DFT results

According to hybrid DFT (HSE06), MoAu3 in Pmmn, No. 59 (remark: doubtful) has a volume of 17.6 Å³ per atom.
At the DFT (r2SCAN) level, SnGeSeTe in R3m, No. 160 (+1.5% biaxial strain in the (0001) plane) shows a volume of 28.5 Å³ per atom.
At the rSCAN level, ScInN2 in P-4m2 (+0.75% uniaxial strain along [001]) shows a volume of 15.0 Å³ per atom.
At the DFT-LDA level, Mg2Zn3Se4Te in Imm2, No. 44 shows a volume of 24.3 Å³ per atom.
According to DFT (r2SCAN), Sc2In3Ga3N8 in P3m1 has a volume of 13.7 Å³ per atom.
At the DFT (PBEsol) level, AgSiP in R3m, No. 160 shows a volume of 20.1 Å³ per atom.
Experimentally, unstrained Zr3N4 (I-43d) has a volume of 10.94 Å³/atom (diffraction). According to PET-OMat-S (machine-learned potential), c-Zr3N4 in I-43d, No. 220 (+2% biaxial strain in the (001) plane) has a volume of 11.5 Å³ per atom.
According to DFT (r2SCAN), AgGeTaO5 in C2/c, No. 15 has a volume of 13.1 Å³ per atom.
According to DFT (r2SCAN), Mg2ScPd2 in C2/m has a volume of 17.6 Å³ per atom.
At the PET-OMAD-S (machine-learned potential) level, W3Zn2CdAl6 in Fmmm shows a volume of 15.0 Å³ per atom.
According to PET-OMat-S (machine-learned potential), ZnBiS2I in C2/m, No. 12 has a volume of 26.0 Å³ per atom.
According to PET-OMat-S (machine-learned potential), MgPt in P4/mmm has a volume of 15.9 Å³ per atom.
According to DFT (PBEsol), ScZr2N in Cmmm, No. 65 has a volume of 17.7 Å³ per atom.
At the rVV10 level, Mg2Al2S3Te2 in P-3m1, No. 164 (-0.8% biaxial strain in the (0001) plane) shows a volume of 24.3 Å³ per atom.
According to DFT (PBEsol), Zn5S4Te in I-4, No. 82 has a volume of 20.7 Å³ per atom.
At the r²SCAN+SOC level, Ti6NiAs2 in P-62m shows a volume of 15.5 Å³ per atom.